DFT results

When the (001) surface plane of stishovite (SiO₂) [P4₂/mnm] (5.4 Å thick film) is calculated with PBE, the calculated band-gap energy is 4.37 eV. Experimentally, bulk SiO2 (P42/mnm) has an optical gap of 8.75 eV (single crystal, 290 K, optical absorption threshold).